Calculated properties

| Compound | Space group | Case | Functional | Result | observed |
|---|---|---|---|---|---|
| EuY2Te4 | R-3m | - | DFT-PBE | formation enthalpy -1.5 eV per atom | - |
| BeO6P2 | P4_32_12 | - | PBE0 | atomic volume 12 Å3/atom | BeO6P2 (P21/c): volume = 11.51 Å³/atom (diffraction) |
| F6K2NiPd | P4/mmm | - | r2SCAN+U | ρ_calc 4.16 g/cm³; formation energy ΔE_cp relative to the most competing phases 11 meV atom⁻¹ | - |
| RhRuUZn | P4/nmm | - | DFT-r2SCAN | atomic volume 17 Å3/atom | - |
| BiNSm3 | Pm-3m | - | the free ion's multiplets | theoretical free-ion effective moment per f ion at room temperature 1.6 μB | - |
| Li2O5Si2 | C2/c | - | DFT-r2SCAN | formation enthalpy -2.8 eV per atom | Li2O5Si2 (phase not stated): formation enthalpy = -2560.9 kJ/mol (single crystal, 298.15 K, solution calorimetry) |
| Hf3MnN3 | P4/mmm | compare: mixture | PBE against the same mixture | PBE energy relative to the mixture of competing phases 3 meV atom⁻¹ | - |
| Br4MnRb2 | I4/mmm | - | r2SCAN+U | formation enthalpy -1.7 eV per atom | - |
| FO2Sb | Pnma | - | DFT-PBEsol | computed E_g^dir 1.75 eV | - |
| MnNiS2 | P6_3mc | - | DFT-r2SCAN | ρ_calc 4.78 g/cm³; formation energy ΔE_cp relative to the most competing phases 27 meV atom⁻¹; E_coh 4.22 eV per atom | - |
| WC-type NV | - | - | DFT (LDA) | formation enthalpy -1.6 eV per atom | NV (cubic, Fm-3m): formation enthalpy = -217 kJ/mol |
| Ga2SeS2 | Imm2 | - | r2SCAN+D4 | ρ_calc 4.18 g/cm³ | - |
| CaO7S2 | P2_1 | - | G0W0 from r2SCAN | smallest direct energy gap from single-shot GW with r²SCAN orbitals and eigenvalues 9.88 eV; r2SCAN-based G0W0 direct–fundamental gap difference 0.02 eV | - |
| FeSi-type OsSi | - | - | DFT-HSE06 | computed E_gap 1.1 eV | band gap = 0.34 eV (cubic) |
| H2SeO3 | P212121 | - | r2SCAN+D4 | atomic volume 11 Å3/atom | - |
| Os2P2U | I4/mmm | - | DFT-r2SCAN | net magnetization 0.0 μB per atom | - |